ordered SnS0.2Se0.8 (I4/mmm, no. 139) was studied in HSE, where its volume equals 26.6 Å³ per atom. SrPtTe (I41md) was studied in SCAN+rVV10, where its volume equals 26.0 Å³ per atom. MgBeZn4Se6 (P3m1, no. 156) was studied in GGA-PBEsol, where its mean electron mass equals 0.12 electron masses. WV2Cr (P4mm, no. 99) was studied in HSE, where its volume equals 13.2 Å³ per atom. Within r²SCAN, TaNi6Sn (P4/mmm, no. 123) (under biaxial strain of +1% in the (110) plane) (remark: without LO-TO splitting) is found to have a top optical phonon of 254 cm⁻¹. YCo2P2 (I4/mmm) was studied in r²SCAN, where its calculated band gap equals 0.00 eV. Within MACE-MPA-0 (machine-learned potential), ordered Zr0.5Hf0.5Zn2 (F-43m, no. 216) (in the ZrTiZn4 lattice) (remark: without LO-TO splitting) is found to have a top optical phonon of 251 cm⁻¹. isoferroplatinum (FePt3) was studied in WC (remark: not the ground state), where its net moment equals 1.06 μB per atom. In the lab, FePt3 (disordered, Fm-3m) shows a saturation moment per atom of 1 μB (disordered by plastic deformation, 24.9 at.% Fe). InNiO2 (C2/m) was studied in r²SCAN, where its net moment equals 0.26 μB per atom. Within GGA-PBEsol, Pd3CuAg2O6 (P2/m) is found to have an elastic Debye temperature of 260.6 K. chalcopyrite silver thiogallate (uniaxial strain ∥ [001]: -0.75%) was studied in GGA-PBEsol, where its lowest optical phonon at the zone centre (negative if imaginary) equals 34.10 cm⁻¹. Within GGA-PBEsol, Sr2HfO4 (Pbam) (+3% biaxial strain in the (001) plane) is found to have a calculated smallest direct gap of 3.407 eV. Within r2SCAN+D3(BJ), PtCl3I (C2/m) (+2.4% biaxial strain in the (001) plane) is found to have an energy relative to the unstrained cell of 3.326 meV/atom and a mean in-plane stress, positive in tension of 0.888 GPa. Ni3In (P6_3/mmc, no. 194) (uniaxial strain ∥ [1-100]: -1.6%) was studied in rev-vdW-DF2, where its density of states within about 0.2 eV of the Fermi level equals 1.128 states/eV per atom, its spin polarisation near the Fermi level equals -39.36 % and its largest spin moment on one atom equals 0.190 μB. Within r²SCAN, GaAl5PAs5 (P3m1, no. 156) (under biaxial strain of -2.4% in the (0001) plane) is found to have a volume of 21.6 Å³ per atom. Within r2SCAN+rVV10, PtMn (P4/mmm, no. 123) (uniaxial strain ∥ [001]: +1.6%) (remark: doubtful: the run may have ended in a false, metastable or unconverged electronic or spin state) is found to have a density of states within about 0.4 eV of the Fermi level of 0.352 states/eV per atom and a largest spin moment on one atom of 4.002 μB. Measurements on unstrained PtMn (P4/mmm) find an ordered moment of 4.3 μB (for Mn, neutron diffraction). nickel trialuminide (NiAl3) (C2/m, no. 12) (+2% strain along [100], no Poisson relaxation) was studied in HSE (remark: doubtful: it relaxed to a cell whose proportions differ from the given one's by over 8%; without LO-TO splitting), where its top optical phonon equals 396 cm⁻¹. PbGe7 (P3m1, no. 156) was studied in PET-MAD-S 1.6 (machine-learned potential), where its energy of formation equals 0.11 eV per atom. Ca2LaSe3 (Immm, no. 71) was studied in r2SCAN+SOC, where its volume equals 26.9 Å³ per atom. Within r²SCAN, Pt4Ni (I4/m, no. 87) is found to have a net moment of 0.50 μB per atom. Within revTPSS, SrAu4Ag (F-43m, no. 216) is found to have a volume of 20.1 Å³ per atom. Within HSE06+D3(BJ), antimony tribromide (SbBr3) (P-1, no. 2) (4 GPa) is found to have a calculated band gap of 2.58 eV. ordered Sr0.5Ba0.5O (I4_1/amd, no. 141) was studied in r²SCAN, where its lowest optical phonon at the zone centre (negative if imaginary) equals 90.99 cm⁻¹, its mean lattice thermal conductivity at 300 K equals 2.869 W/(m K), its lattice thermal conductivity across the c axis at 300 K equals 2.907 W/(m K), its lattice thermal conductivity along the c axis at 300 K equals 2.792 W/(m K) and its mean lattice thermal conductivity at 300 K with a single isotope of each element equals 2.871 W/(m K). Within r2SCAN+D3(BJ), Sr3Sc2Ag2O5Se2 (I4/mmm, no. 139) is found to have a calculated band gap of 1.83 eV. In experiments on it, the band gap is 2.4 eV (polycrystal, 295 K, diffuse reflectance). NbZr2CN2 (Imm2) was studied in HSE, where its density of states within about 0.2 eV of the Fermi level equals 0.261 states/eV per atom. ordered Si0.75Ge0.25O2 (P1, no. 1) was studied in PET-OMat-S (machine-learned potential), where its volume equals 15.9 Å³ per atom. Within HSE, SrZnPd2Ga (I-4m2, no. 119) is found to have an energy of formation of -0.69 eV per atom. InAl3Sb4 (Pmm2) (+0.8% uniaxial strain along [100]) was studied in vdW-DF2, where its energy relative to the unstrained cell equals 0.379 meV/atom and its uniaxial stress, positive in tension equals 0.460 GPa. Within GGA-PBEsol, Cd2HfO4 (C2/m, no. 12) (under biaxial strain of +2.25% in the (001) plane) is found to have a lowest optical phonon at the zone centre (negative if imaginary) of 52.41 cm⁻¹. Within PET-OMat-S (machine-learned potential), AlN (Fm-3m) (+0.5% biaxial strain in the (001) plane) is found to have an energy relative to the unstrained cell of 0.544 meV/atom and a mean in-plane stress, positive in tension of 2.011 GPa. Within MS2, AuRhCuZn (F-43m, no. 216) is found to have an energy of formation of -0.18 eV per atom. Within HSE06+D3, ZrW2O8 (P-3m1) is found to have a volume of 16.8 Å³ per atom. Experimentally, ZrW2O8 (P213) has a volume of 17.44 Å³/atom (diffraction).